With r2SCAN+D3(BJ), we obtain for VZrPt2S8 (space group P3m1) a volume per atom of 19.3 Å³ per atom.

Calculations on Fe4Ag3Pt2 (space group Imm2) with r2SCAN meta-GGA yield a formation energy from the elements of 0.07 eV per atom.

Calculations on CsH3Zn2S2O10 (space group C2/m) with HSE06 hybrid DFT yield a theoretical direct gap Eg,dir of 6.040 eV.

With r2SCAN meta-GGA, we obtain for Ba2TlPCl2 (space group P-6m2) (remark: without LO-TO splitting) a maximum zone-center phonon frequency (no LO-TO splitting) of 250 cm-1.

Calculations on Nb6AlPb (space group Pm-3) with HSE06 hybrid DFT yield an average DOS within approximately ±0.2 eV of the Fermi level of 1.061 states/eV per atom.

Calculations on BeCd4Se3Te2 (space group Imm2) with r2SCAN meta-GGA yield an orientationally averaged effective hole mass (harmonic average) of 0.261 m₀.

Calculations on Hf5S2Se6Te2 (space group P3m1) (+2.4% (0001) biaxial strain, out-of-plane dimension fixed) with r2SCAN+D3(BJ) yield a ⟨dNN⟩ of 2.677 angstrom, a smallest first-neighbour distance of tellurium of 2.880 angstrom and a largest Te–ligand distance in the first coordination shell of 2.890 angstrom.

With GGA-PBEsol, we obtain for Sr2PtAuGa12 (space group I4/mmm) a volume per atom of 19.4 Å³ per atom.

With r2SCAN+D3(BJ)-ATM, we obtain for C4H10N2O4 (space group P2_12_12_1) (-1% equibiaxial strain in (001)) a theoretical bandgap energy of 5.27 eV. In experiments on unstrained C4H10N2O4 (P212121), the optical gap is 5.1 eV (single crystal, UV-vis absorbance and diffuse reflectance edge).

With HSE06 hybrid DFT, we obtain for Sr2In6Ge (space group P-3m1) a theoretical bandgap energy of 0.00 eV.

Calculations on ZrPtAl (space group P-62m) (-3% uniaxial deformation along [1-100]) with r2SCAN meta-GGA yield a strain energy Es of 5.723 meV atom⁻¹ and a uniaxial stress (tension positive) of -3.226 GPa.

Calculations on C5BCl2MnO5 (space group Fdd2) (at 1 GPa) with r2SCAN+D3(BJ) (remark: doubtful) yield an orientationally averaged effective hole mass (harmonic average) of 8.150 m₀.

With HSE06 hybrid DFT, we obtain for Li3Ge (space group Fm-3m) an average DOS within approximately ±0.2 eV of the Fermi level of 0.288 states/eV per atom and an avg. Fermi velocity vF of 8.772 10⁵ m/s.

With HSE06 hybrid DFT, we obtain for Ba2WO5 (space group Pnma) (+0.75% shear strain between [001] and [100]) a theoretical direct gap Eg,dir of 4.360 eV, a strain energy Es of 0.116 meV atom⁻¹ and a shearing stress of 0.365 GPa. As measured, unstrained Ba2WO5 (Pnma) has a band gap of 3.9 eV (powder, UV-vis diffuse reflectance).

With GGA-PBEsol, we obtain for Ti2MnFeIr2Al2 (space group P-4m2) a B0 of 227 GPa.

With MACE-MPA-0 (machine-learned potential), we obtain for strontium digallide (SrGa2) (space group P6/mmm) (+3% uniaxial deformation along [1-100]) a min. optical phonon freq. at Γ (imag. as negative) of 83.53 cm-1.